First-principles data

crystal & symmetry & case & functional & remark & result & measured \\
\hline
rock salt strontium sulfide & Fm-3m, cubic & +1.2% (001) biaxial strain & GW (G0W0@LDA) & - & calculated lowest direct bandgap 4.585 eV & unstrained SrS (NaCl type, Fm-3m): smallest direct gap = 4.83 eV (single crystal, 2 K, direct gap at X point) \\
AlB3N4 & Cm, monoclinic & - & DFT (PBEsol) & - & hole effective mass (harmonic mean over directions) 0.944 mₑ; Hill-averaged shear modulus GH 221.0 GPa; Hill-averaged Young's modulus 535.2 GPa; highest Γ-point phonon frequency of the simulation cell 1059 cm^-1; mixing enthalpy with respect to P63mc AlN and P63mc BN 290.4 meV atom⁻¹; isotropic Poisson ratio (VRH) 0.211 & - \\
γ-TiAl & P4/mmm & -1% uniaxial strain along [110] & DFT (PBEsol) & - & electronic DOS in a window of about ±0.2 eV centered on the Fermi energy 0.895 states/eV per atom; mean Fermi velocity ⟨vF⟩ 3.755 10⁵ m/s; directionally averaged bare plasma frequency 4.964 eV; ⟨ρλ⟩ (orientational average) 8.521 10⁻¹⁶ Ω m²; strain energy 0.557 meV atom⁻¹; uniaxial stress (tension positive) -1.058 GPa & - \\
As2BGa & R3m, rhombohedral & uniaxial [0001] strain of +3%, laterally clamped & DFT (r2SCAN) & - & strain energy 11.25 meV atom⁻¹; uniaxial stress (tension positive) 6.461 GPa & - \\
rubidium lutetium sulfide RbLuS2 & R-3m, rhombohedral & fixed KLuS2 cell & DFT (PBE) & - & electron effective mass m* 0.49 mₑ & - \\
OSTi & P213, cubic & fixed ZrOS cell & DFT (PBEsol) & - & hole effective mass (harmonic mean over directions) 0.735 mₑ & - \\
2H-silicon carbide & P63mc, hexagonal & +0.5% (10-10) biaxial strain & DFT (PBEsol) & - & Hill-averaged shear modulus GH 184.0 GPa; Hill-averaged Young's modulus 429.2 GPa; strain energy 0.828 meV atom⁻¹; mean biaxial stress (tension positive) 2.727 GPa; isotropic Poisson ratio (VRH) 0.167 & unstrained SiC (phase not stated): shear modulus = 181 GPa (ceramic, 99.99% purity), Poisson's ratio = 0.17 (single crystal); unstrained SiC (α, P63mc): Young's modulus = 430 GPa (ceramic, extrapolated to zero porosity) \\
intermetallic Sc2Al & P63/mmc, hexagonal & - & DFT (r2SCAN) & - & electronic DOS in a window of about ±0.2 eV centered on the Fermi energy 1.151 states/eV per atom & - \\
rock salt hafnium nitride & - & +2.4% equibiaxial strain in (110), other strain components zero & DFT (PBE) & - & electronic DOS in a window of about ±0.2 eV centered on the Fermi energy 0.326 states/eV per atom; mean Fermi velocity ⟨vF⟩ 10.16 10⁵ m/s; directionally averaged bare plasma frequency 8.757 eV; ⟨ρλ⟩ (orientational average) 6.897 10⁻¹⁶ Ω m²; strain energy 24.82 meV atom⁻¹; mean biaxial stress (tension positive) 13.52 GPa & HfN (Fm-3m): plasma energy = 8.01 eV (film, 295 K, Drude-Lorentz fit to published optical spectra) \\
magnesium zinc telluride MgZnTe2 & P3m1, trigonal & - & DFT (PBEsol) & - & average volume per atom 30.6 Å3/atom & - \\
intermetallic RuRhAgTi & F-43m, cubic & - & DFT (LDA) & - & average volume per atom 14.3 Å3/atom & - \\
magnesium zinc oxide MgZnO2 & P3m1, trigonal & - & MACE-MPA-0 (machine-learned potential) & - & average volume per atom 12.3 Å3/atom & - \\
intermetallic MgCd3Ag4 & Im-3m, cubic & - & PET-OMAD-S (machine-learned potential) & - & formation energy from the elements -0.12 eV atom⁻¹ & - \\
B1 scandium nitride & - & - & DFT (PBEsol) & - & B0 213 GPa & bulk modulus = 221 GPa (powder, synchrotron XRD in a diamond anvil cell to 53.9 GPa) \\
intermetallic IrCuAl4 & I422, tetragonal & - & PET-OMAD-S (machine-learned potential) & without LO-TO splitting & top zone-centre optical mode 337 cm^-1 & - \\
scandium gold germanide ScAuGe & P63mc, hexagonal & - & DFT (PBE) & - & formation energy from the elements -0.74 eV atom⁻¹ & - \\
rhombohedral germanium telluride & - & -0.75% (0001) biaxial strain & DFT (PBE) & - & calculated energy band gap 0.44 eV & unstrained GeTe (R3m): optical gap = 0.8 eV (crystalline, approximate absorption edge, probably Burstein-shifted above the true gap) \\
boron nitride (BN) & P-6m2, hexagonal & - & GFN1-xTB (tight binding) & - & energy relative to zinc blende 116.3 meV atom⁻¹ & - \\
antifluorite potassium telluride & - & - & GLLB-SC & - & calculated energy band gap 5.37 eV & - \\
C2HfSi & P3m1, trigonal & at 2 GPa & DFT (PBEsol) & - & lowest zone-center optical phonon frequency (negative if imaginary) 160.4 cm^-1; κl,avg (300 K) 40.75 W/(m·K); in-plane (⊥ c) lattice thermal conductivity at 300 K 48.59 W/(m·K); κL along the c axis at 300 K 25.06 W/(m·K); direction-averaged lattice contribution to the thermal conductivity at 300 K with every element isotopically pure 41.81 W/(m·K) & - \\
diyttrium carbide (Y2C) & R-3m, rhombohedral & - & DFT (r2SCAN) & - & product of resistivity and electron mean free path in the ab plane 16.47 10⁻¹⁶ Ω m²; out-of-plane (c-axis) ρλ product 50.51 10⁻¹⁶ Ω m² & - \\
rhombohedral barium titanate & - & at 5 GPa & PET-OMAD-S (machine-learned potential) & - & κl,avg (300 K) 6.738 W/(m·K); in-plane (⊥ c) lattice thermal conductivity at 300 K 6.565 W/(m·K); κL along the c axis at 300 K 7.085 W/(m·K); direction-averaged lattice contribution to the thermal conductivity at 300 K with every element isotopically pure 6.768 W/(m·K) & BaTiO3 (P4mm) at ambient pressure: thermal conductivity = 6.2 W/(m K) (300 K), thermal conductivity = 5.5 W/(m K) (in the basal plane, 300 K, steady state), thermal conductivity = 2.6 W/(m K) (single crystal, along c, 295 K, frequency-domain thermoreflectance) \\
lithium copper antimonide Li2CuSb & F-43m, cubic & - & DFT (PBEsol) & - & hole effective mass (harmonic mean over directions) 0.137 mₑ & - \\
zinc-blende ZnS & F-43m & - & hybrid DFT (HSE06) & - & calculated energy band gap 3.48 eV & band gap = 3.7 eV (zincblende, 300 K) \\
C2SiTi & P-4m2, tetragonal & -1% (110) biaxial strain & GW (G0W0@PBE) & - & calculated lowest direct bandgap 0.815 eV & - \\
sodium titanium selenide NaTiSe2 & R-3m, rhombohedral & - & DFT (LDA) & - & electronic DOS in a window of about ±0.2 eV centered on the Fermi energy 0.687 states/eV per atom; mean Fermi velocity ⟨vF⟩ 2.833 10⁵ m/s; maximum local spin moment 0.000 Bohr magnetons & - \\
hafnium ruthenium platinum silicide HfRuPtSi2 & I-4m2, tetragonal & - & DFT (PBE) & - & average volume per atom 15.6 Å3/atom & - \\
zinc blende gallium arsenide & F-43m, cubic & - & SCAN & - & average volume per atom 22.8 Å3/atom & volume = 22.59 Å³/atom (diffraction) \\
lanthanum iridium silicide LaIrSi3 & I4mm, tetragonal & +2% equibiaxial strain in (001), other strain components zero & DFT (PBEsol) & - & average nearest-neighbor distance ⟨dNN⟩ 2.550 Å; min. Si–1NN distance 2.381 Å; longest Si–neighbour distance in the first coordination sphere 2.632 Å & - \\
Heusler AlPd2Zr & - & - & DFT (PBEsol) & - & electronic DOS in a window of about ±0.2 eV centered on the Fermi energy 0.684 states/eV per atom; mean Fermi velocity ⟨vF⟩ 3.961 10⁵ m/s & - \\
magnesium mercury telluride MgHg2Te3 & P3m1, trigonal & - & DFT (PBEsol) & - & formation energy from the elements -0.36 eV atom⁻¹ & - \\
face-centered cubic aluminum & - & +1% (110) biaxial strain & RPBE & doubtful: the k-mesh, or the interpolation on it, may be too coarse & average volume per atom 16.8 Å3/atom & unstrained Al (Fm-3m): volume = 16.41 Å³/atom (diffraction) \\